We ran HISS on a sheet of Ga2Se3 (space group C2/m) (1 layer) and found that its calculated minimum direct band gap is 2.430 eV and its harmonic average of the effective mass of holes over crystal directions is 0.360 m_0. Experiment gives bulk Ga2Se3 (α, sphalerite, F-43m) a smallest direct gap of 2.1 eV.
We ran HSE12s on the (100) surface of Ga5PAs4 (space group I-4m2) (7.9 Å film) and found that its calculated minimum direct band gap is 2.036 eV. Experiment gives bulk GaP0.2As0.8 (alloy, F-43m) a band gap of 1.65 eV (300 K, direct, electroreflectance).
We ran HISS on NaCdSbS₃ (space group C2/c) and found that its calculated minimum direct band gap is 3.175 eV.
When ordered InP₀.₅As₀.₅ (space group Pmc2₁) is calculated with DFT-PBEsol (remark: doubtful: the gap is so narrow that the bands may be crossed or inverted), the calculated minimum direct band gap is 0.110 eV.
When the (101) surface of Rb2PdBr4Cl2 (space group I4/mmm) (17.6 Å film) is calculated with DFT-HSE06, the calculated minimum direct band gap is 1.892 eV.
We ran r2SCAN+D3(BJ)-ATM on the (11-20) surface of In4N3As (space group P3m1) (3.7 Å film) and found that its calculated minimum direct band gap is 1.695 eV.
We ran DFT-HSE06 on MgCu₂GeSe₄(100) (space group I4̄2m) (8.6 Å thick) and found that its calculated minimum direct band gap is 1.771 eV.
We ran DFT-HSE06 on SrBiO₂Cl(010) (space group P2₁/m) (4.2 Å thick) and found that its calculated minimum direct band gap is 4.226 eV. Experiment gives bulk SrBiO2Cl (Cmcm) a band gap of 3.5 eV (powder).
When ordered PbSnS₁.₅Se₀.₅(101̄0) (space group R3̄m) (4.8 Å thick) is calculated with DFT-HSE06, the calculated minimum direct band gap is 0.799 eV.
We ran HSE06+D3 on a two-dimensional (2D) nanosheet of Hf₃S₅Te (space group P31m) (4 monolayers) and found that its calculated minimum direct band gap is 2.008 eV.
We ran HSE12 on the (112̄0) surface plane of barium hafnium phosphide (BaHfP₂) (space group R3̄m) (3.9 Å thick) and found that its calculated minimum direct band gap is 1.991 eV.
When the (100) surface of InGaPSb (space group Pmm2) (14.7 Å film) is calculated with DFT-HSE06, the calculated minimum direct band gap is 0.911 eV.
We ran DFT-HSE06 on Sr₃Si₂As₄(001) (space group C2/c) (9.3 Å thick) and found that its calculated minimum direct band gap is 1.738 eV.
We ran sX-LDA on Al2Te3 (space group Cc) and found that its calculated minimum direct band gap is 1.951 eV. Experimentally, Al2Te3 (hexagonal, P63mc) has a band gap of 2.2 eV.
When the (010) surface of In3AsS3 (space group Cm) (6.1 Å film) is calculated with r2SCAN+rVV10, the calculated minimum direct band gap is 1.543 eV.
When a two-dimensional (2D) nanosheet of SbGaTe₃ (space group P2₁/m) (2 monolayers) is calculated with HSE06+D3, the calculated minimum direct band gap is 0.893 eV.
We ran HSE12s on a sheet of WO2Cl2 (space group Cc) (2 layers) and found that its calculated minimum direct band gap is 3.328 eV. In the lab, bulk WO2Cl2 (Cc) shows a band gap of 2.8 eV (UV-vis diffuse reflectance).
When ordered Rb₀.₅K₀.₅BiO₂(100) (space group C2) (13.1 Å thick) is calculated with DFT-HSE06, the calculated minimum direct band gap is 3.099 eV.
When CsRbHOCl(010) (space group Cm) (10.8 Å thick) is calculated with DFT-HSE06, the calculated minimum direct band gap is 3.292 eV.
When a sheet of CoAlCl6 (space group C2) (1 layer) is calculated with DFT-HSE06, the calculated minimum direct band gap is 3.722 eV.
We ran r2SCAN+D4 on a two-dimensional (2D) nanosheet of SrCdAsI (space group R3̄m) (1L nanosheet) and found that its calculated minimum direct band gap is 1.071 eV.
We ran HLE17 on the (001) surface plane of strontium selenate (SrSeO₄) (space group I4₁/a) (12.1 Å thick) and found that its calculated minimum direct band gap is 4.396 eV.
We ran SOGGA on the (100) surface plane of cesium ozonide (CsO₃) (space group P2₁/c) (11.6 Å thick) and found that its calculated minimum direct band gap is 0.301 eV.
When the (010) surface plane of niobium vanadium oxide (NbVO₅) (space group P2₁/m) (9.2 Å thick) is calculated with DFT-r2SCAN, the calculated minimum direct band gap is 1.741 eV.
When the (100) surface plane of rubidium silver niobium sulfide (Rb₂AgNbS₄) (space group Fddd) (5.8 Å thick) is calculated with HSE12, the calculated minimum direct band gap is 1.307 eV.
When the (110) surface of MgBeSe2 (space group I-42d) (8.0 Å film) is calculated with DFT-r2SCAN, the calculated minimum direct band gap is 3.658 eV.
When a two-dimensional (2D) nanosheet of LaOAt (space group P4/nmm) (2 monolayers) is calculated with LAK, the calculated minimum direct band gap is 3.574 eV.
We ran vdW-DF3-opt1 on the (11-20) surface of Hf2TiSiC4 (space group P3m1) (5.1 Å film) and found that its calculated minimum direct band gap is 0.369 eV.
We ran HSE06+D3(BJ) on a two-dimensional (2D) nanosheet of HfZr₂Se₂Te₄ (space group Cm) (1L nanosheet) and found that its calculated minimum direct band gap is 0.452 eV.
When the (010) surface plane of zinc metatitanate (ZnTiO₃) (space group P1̄) (9.7 Å thick) is calculated with DFT (LDA), the calculated minimum direct band gap is 3.127 eV. When bulk ZnTiO3 (R-3) is measured, the band gap is 3.1 eV.
We ran DFT-HSE06 on ordered CdS₀.₄Se₀.₆(100) (space group C2) (4.7 Å thick) and found that its calculated minimum direct band gap is 2.518 eV.
When the (001) surface of NaLiTe (space group Pnma) (8.3 Å film) is calculated with DFT-HSE06, the calculated minimum direct band gap is 2.789 eV.